AgKF₂ in P6₃/mmc, no. 194 by evGW0@r²SCAN → calculated smallest direct gap 5.537 eV
ScYRb₂S₄ in P-3m1, no. 164 by HISS → calculated smallest direct gap 4.237 eV
rock-salt BaO in Fm-3m, +0.8% uniaxial strain along [001] by GLLB-SC → calculated smallest direct gap 4.553 eV [observed: unstrained BaO (NaCl type, Fm-3m): smallest direct gap 3.98 eV (single crystal, 2 K, direct gap at X point)]
V₂RbCsN₄ in F-43m, no. 216 by HSE06 → calculated smallest direct gap 1.329 eV
ZrMgLi₂Se₄ in P2/m, no. 10 by HSE06 → calculated smallest direct gap 1.302 eV, hole mass (harmonic mean over directions) 0.445 m_e
PtK₂ in Fm-3m, no. 225 by HSE06 → calculated smallest direct gap 2.225 eV
AlGa₂ScN₄ in Cmmm, no. 65, biaxially strained by +2% in the (010) plane by mBEEF → calculated smallest direct gap 0.722 eV
aluminum nitride in F-43m, no. 216, at a pressure of 8 GPa by r2SCAN → calculated smallest direct gap 5.232 eV [observed: AlN (F-43m): smallest direct gap 5.93 eV (film, spectroscopic ellipsometry)]
Zn₄BeSeTe₄ in Imm2, no. 44, biaxially strained by -0.75% in the (001) plane by r²SCAN+SOC → calculated smallest direct gap 1.754 eV
ScB₃N₄ in Pm, no. 6 by PBEsol → calculated smallest direct gap 0.950 eV
CuPt-ordered InGaP2 in R3m by LDA → calculated smallest direct gap 0.530 eV [observed: band gap 1.8 eV (spontaneously ordered sample, approximate value)]
Sn₃Pb₂MgTe₆ in C2/m, no. 12 by HSE12s+SOC → calculated smallest direct gap 0.510 eV
Rb4ZnSb2 in R-3m by B1WC → calculated smallest direct gap 1.669 eV
BaSb₂Al₂O₇ in R32, no. 155, +1.2% strain applied along the [11-20] axis by HSE06 → calculated smallest direct gap 4.716 eV
Zn₄HgMg₃Se₈ in P3m1, no. 156 by PBEsol → calculated smallest direct gap 0.545 eV
La2WN4 in Fddd by DSH → calculated smallest direct gap 2.986 eV
alpha-cristobalite GeO2 in P41212, +0.75% uniaxial strain along [100] by HISS → calculated smallest direct gap 6.823 eV, energy relative to the unstrained cell 0.122 meV/atom, uniaxial stress, positive in tension 0.335 GPa [observed: unstrained GeO2 (rutile, P42/mnm): band gap 4.68 eV (10 K, optical absorption)]
silver(I) fluoride in P6₃/mmc, no. 194, biaxially strained by -1.2% in the (0001) plane by r2SCAN → calculated smallest direct gap 0.762 eV [observed: unstrained AgF (Fm-3m): smallest direct gap 4.63 eV (single crystal, direct transition at zone centre)]
rock-salt gallium(III) nitride in Fm-3m, no. 225 by MS2 → calculated smallest direct gap 2.628 eV [observed: GaN (P63mc): band gap 3.42 eV (direct)]
Ge₇S₂Se₂Te₃ in C2/m, no. 12 by HSE06 → calculated smallest direct gap 0.399 eV, hole mass (harmonic mean over directions) 0.053 m_e
InAlBSb3 in Pmn21 by B1WC → calculated smallest direct gap 0.961 eV
Sn₆SiO₈ in F-43m, no. 216, applied [110]–[001] shear of +2.25% by DD-r²SCANH+SOC → calculated smallest direct gap 3.344 eV
Al₂GaN₃ in P-3m1, no. 164, at a pressure of 6 GPa by DSH → calculated smallest direct gap 6.409 eV [observed: Al2GaN3 (alloy, P63mc): band gap 4.87 eV (film, optical transmittance and reflectance)]
CdAg2SnTe4 in I-42m, on the lattice of CuAg2SnTe4 by HSE06 → calculated smallest direct gap 0.734 eV